With SOGGA, we obtain for TiMoGe2Si2 [Amm2] (-1% uniaxial strain along [001]) a volume of 14 Å³ per atom. Calculations on Ag1 Li1 O4 Sr2 [P4/mmm] (-1.5% uniaxial strain along [001]) with HSEsol yield a volume of 13 Å³ per atom. Calculations on MgScTi [P4/nmm] with HISS yield a volume of 21 Å³ per atom. Calculations on Ac1 Cs2 La1 Se4 [P2/m] with r²SCAN+SOC yield a volume of 38 Å³ per atom. With DFT-HSE06, we obtain for ZrIrCuAl [F-43m] a volume of 16 Å³ per atom. Calculations on Fe1 Pt2 Ru1 [P4/mmm] with DFT-HSE06 (remark: doubtful) yield a volume of 14 Å³ per atom. With r²SCAN+D3(BJ), we obtain for C6 N6 O3 [P63/m] (remark: doubtful) a volume of 13 Å³ per atom. With DFT-PBEsol, we obtain for Ba1 F6 Sn1 [R-3m] a volume of 15 Å³ per atom. With OFR2, we obtain for Co1 Mn1 Rh1 Si1 [F-43m] a volume of 12 Å³ per atom. Calculations on Al1 B1 Cr2 [P63/mmc] with DFT-HSE06 yield a volume of 11 Å³ per atom. With MS-B86bl, we obtain for Ag2 Ba1 Sr1 Zn2 [P-3m1] a volume of 28 Å³ per atom. With DFT (LDA), we obtain for AlB2 [P6/mmm] (-1% uniaxial strain along [0001]) a volume of 8 Å³ per atom. Calculations on Ca2 S1 Se1 [R-3m] (+1.5% uniaxial strain along [0001]) with DFT (LDA) yield a volume of 23 Å³ per atom. With DFT-r2SCAN, we obtain for HfZrAuAg [P4mm] a volume of 20 Å³ per atom. Calculations on Ag1 Au1 Cu4 [F-43m] with DFT (LDA) yield a volume of 13 Å³ per atom. With r²SCAN+rVV10, we obtain for Ag2 Cr1 O2 [P-3m1] a volume of 13 Å³ per atom. With DFT-HSE06, we obtain for Mo2 Ta1 W3 [P4/mmm] a volume of 16 Å³ per atom. With PET-OMat-S (machine-learned potential), we obtain for Pb1 Sn1 [P-6m2] a volume of 40 Å³ per atom. Calculations on ZnLaLuSiO6 [R3] with DFT-PBEsol yield a volume of 11 Å³ per atom. With vdW-DF2, we obtain for Al4 Mo1 Pt2 Ti1 [Pmmm] a volume of 16 Å³ per atom. Calculations on Hf2 N3 W1 [Immm] with DFT-r2SCAN yield a volume of 11 Å³ per atom. With SevenNet-l3i5+D3(BJ) (machine-learned potential), we obtain for Bi1 In1 O3 [Pmc21] a volume of 15 Å³ per atom. Experimentally, Bi1 In1 O3 (Pna21) has a volume of 13.99 Å³/atom (diffraction). With MACE-MPA-0 (machine-learned potential), we obtain for α-hexacelsian (BaAl2Si2O8) a volume of 15 Å³ per atom. As measured, BaAl2Si2O8 (P21/c) has a volume of 14.31 Å³/atom (diffraction). With BLYP, we obtain for Hf2 O7 Sc2 [C2/m] a volume of 15 Å³ per atom. Calculations on Ca1 O8 S2 Sr1 [R-3] with PBEsol+D3(BJ) yield a volume of 12 Å³ per atom. With r²SCAN+rVV10, we obtain for Se4 Sr1 [Cmmm] a volume of 28 Å³ per atom. With DFT (LDA), we obtain for Au2 Ca1 Mg1 [P4/mmm] a volume of 19 Å³ per atom. With DFT-r2SCAN, we obtain for O5 S1 W2 [P4mm] (+1.5% biaxial strain in the (110) plane) a volume of 19 Å³ per atom. With DFT-r2SCAN, we obtain for Mo1 Ni4 [I4/m] (-1.5% biaxial strain in the (001) plane) a volume of 11 Å³ per atom. In experiments on unstrained Mo1 Ni4 (I4/m), the volume is 11.66 Å³/atom (diffraction). Calculations on ZrP2O6F2 [P-3m1] (+2% biaxial strain in the (0001) plane) with DFT (LDA) yield a volume of 13 Å³ per atom. With PET-OMAD-S (machine-learned potential), we obtain for Bi2O2Se [I4/mmm] a volume of 18 Å³ per atom. Experimentally, Bi2O2Se (I4/mmm) has a volume of 18.49 Å³/atom (diffraction). Calculations on Ca2 O6 Sc1 Ta1 [Fm-3m] with r²SCAN+D3(BJ)-ATM yield a volume of 13 Å³ per atom.